Computed values

We ran rVV10 on a nanosheet of BaRh2F12 (space group No. 2) (1 ML) and found that its largest spin moment on one atom is 1.002 μB.
We ran HSE06 hybrid DFT on a neutral Pb vacancy (next to 3 S and 3 Te) in Pb3S2Te (space group P-1) (24-atom cell, from the pure elements) (remark: doubtful: it includes the strain energy of another functional's geometry) and found that its defect formation energy is 2.43 eV.
We ran TM on a Ni(Ag) center in L12 Ag3In (Ni doping level: 8.33%) and found that its density of states within about 0.4 eV of the Fermi level is 0.351 states/eV per atom.
We ran r2SCAN meta-GGA on a P(Se) center (next to 3 Cd and 1 Hg) in Cd3HgSe2Te2 (space group No. 6) (1 in every 8 substituted) and found that its substitution energy is 1.85 eV.
When a (100)-oriented film of Mg2Ag2In (thickness t ≈ 8 Å (ordered-cell indices)) is calculated with PBEsol+D3(BJ), the computed band gap is 0.00 eV.
We ran DFT (PBEsol) on the (11-20) surface of Al4P2AsSb (space group P3m1) (8.0 Å film) and found that its electron affinity is 4.04 eV.
When MnNi2Al3 (space group No. 123) is calculated with MACE-MPA-0 (machine-learned potential), the elastic constant C44 is 116.6 GPa, the Poisson's ratio (Hill average) is 0.300, the longitudinal speed of sound in a polycrystal is 6.091 km/s, the transverse speed of sound in a polycrystal is 3.256 km/s and the elastic Debye temperature is 468.3 K.
When YSc2GaO (space group Cmcm) is calculated with MACE-MPA-0 (machine-learned potential), the transverse speed of sound in a polycrystal is 3.367 km/s and the elastic Debye temperature is 422.8 K.
We ran MS-B86bl on the (10-10) surface plane of MgZrSb2 (space group No. 164) (10.6 Å thick film) and found that its density of states within about 0.2 eV of the Fermi level is 0.328 states/eV per atom.
When a Bi(Sn) center in MgSnP2O8 (space group No. 12) (1 in every 4 substituted) is calculated with r2SCAN meta-GGA, the lattice constant a is 7.982 Å, the lattice constant b is 5.293 Å, the lattice constant c is 6.606 Å, the mean distance from the doped site to its 6 nearest neighbours is 2.239 Å and the change in volume per atom is 2.095 %.
When MnRuRh2Ga2 (space group Cm) is calculated with DFT (PBEsol), the volume is 13.3 Å³ per atom.
When a Co(Ir) center in Y2IrNi3 (space group No. 166) (1 in every 4 substituted) is calculated with r2SCAN meta-GGA, the density of states within about 0.4 eV of the Fermi level is 0.788 states/eV per atom, the spin polarisation near the Fermi level is -16.89 %, the net spin moment of the cell is 2.465 μB and the largest spin moment on one atom is 1.413 μB.
We ran r2SCAN+rVV10 on a Sc(Te) center (next to 3 As) in Ge2As2Te5 (space group No. 164) (1 in every 20 substituted) and found that its lattice constant a is 4.089 Å, its lattice constant c is 16.84 Å, its mean distance from the doped site to its 3 nearest neighbours is 2.910 Å and its change in volume per atom is -1.166 %.
When a neutral Va(S) center (next to 3 Cr and 1 Cu) in CuCoCr4S8 (space group No. 216) (simulation box of 28 atoms) is calculated with HSE06 hybrid DFT, the density of states within about 0.4 eV of the Fermi level is 0.076 states/eV per atom, the spin polarisation near the Fermi level is 93.88 %, the net spin moment of the cell is 30 μB and the largest spin moment on one atom is 3.046 μB.
We ran r2SCAN meta-GGA on a Zr(Nb) center in TaNb2Mo5 (space group No. 139) (1 in every 8 substituted) and found that its density of states within about 0.4 eV of the Fermi level is 0.591 states/eV per atom.
We ran r2SCAN meta-GGA on SrPt3Ga4 (space group No. 123) and found that its energy of formation is -0.80 eV per atom.
We ran HSE06 hybrid DFT on Hf2TiO6 (space group P42/mnm) and found that its computed smallest direct gap is 4.407 eV.
We ran PBEsol+DMFT on Co2PtNi6 (space group No. 12) and found that its computed band gap is 0.00 eV.
When a Mn(Zn) center in kesterite Cu2ZnSnS4 (1 in every 4 substituted) is calculated with r2SCAN+rVV10, the substitution energy is -0.26 eV.
When Tl substituting for In in La3InO (space group R-3m) (1 in 7) is calculated with HSE06 hybrid DFT, the density of states within about 0.4 eV of the Fermi level is 0.523 states/eV per atom.
When the (110) surface plane of BaCu4P2 (space group No. 12) (11.4 Å thick film) is calculated with PET-OMat-S (machine-learned potential), the surface energy is 0.80 J/m².
When the (110) surface plane of Nb5W3 (space group No. 123) (4.5 Å thick film) is calculated with rev-vdW-DF2 (remark: doubtful: it includes the strain energy of another functional's geometry), the surface energy is 2.80 J/m².
We ran DFT (PBEsol) on LaAuAs (space group No. 156) and found that its bulk modulus is 90 GPa.
When the (110) surface of Fe4GaAl5 (space group P4/mmm) (4.1 Å film) is calculated with r2SCAN meta-GGA, the density of states within about 0.2 eV of the Fermi level is 0.341 states/eV per atom, the spin polarisation near the Fermi level is -20.26 % and the largest spin moment on one atom is 2.576 μB.
We ran r2SCAN meta-GGA on a P(Ge) center (site 3 of 5) in SnGe5Si8 (space group No. 44) (1 in every 10 substituted) and found that its computed widest gap near the Fermi level is 0.441 eV and its computed gap between filled and empty levels is 0.000 eV.
We ran DFT-LDA on the (110) surface plane of Ag4Zn5Al (space group No. 123) (5.9 Å thick film) and found that its work function is 4.64 eV.
When a nanosheet of Sb2SeTe2 (space group No. 11) (N = 3 layers) is calculated with rVV10, the ionization potential is 5.10 eV.
We ran WC on the (001) surface plane of Ge2Si3 (space group No. 15) (hydrogen-terminated film, 9.3 Å thick) and found that its computed band gap is 1.31 eV.
When a Ga(In) center (site 4 of 6) in In8P5As3 (space group No. 8) (Ga doping level: 6.25%) is calculated with DFT (PBEsol), the computed gap between filled and empty levels is 0.196 eV.
We ran DFT (PBEsol) on Sc6AlN7 (space group No. 12) and found that its volume is 10.8 Å³ per atom.
We ran r2SCAN meta-GGA on CaZn2Si2 (space group No. 139) and found that its lattice constant a is 4.207 Å, its lattice constant c is 10.11 Å, its density is 4.214 g/cm³, its mean distance to the nearest neighbour is 2.576 Å and its shortest distance between two atoms is 2.339 Å. Experiment gives CaZn2Si2 (I4/mmm) a = 4.173, c = 10.576 Å (single crystal, single-crystal X-ray diffraction).
We ran HSE06 hybrid DFT on the (11-20) surface of In3Ga2P2Sb3 (space group R3m) (4.3 Å film) and found that its computed band gap is 1.94 eV.